crystal	symmetry	theory	V/N [Å³ per atom]	lab value
NaGe3N4	Aea2	r2SCAN+rVV10	12.6	-
BaMg2Si2O7	Cmcm	r2SCAN	14.0	BaMg2Si2O7 (C2/c): volume 13.19 Å³/atom (diffraction)
BeB2CN4	Pmmn	HSE06	10.9	-
La4Ti2W7O27	P321	r2SCAN	13.1	-
Sc3Ru3GeSi2	P-62m	r2SCAN	15.7	-
FeSeS	P2_13	r2SCAN+rVV10	14.4	-
CdMnIn4O8	F-43m	r2SCAN+U	13.6	-
ScMgAl6	Fm-3m	r2SCAN	17.2	-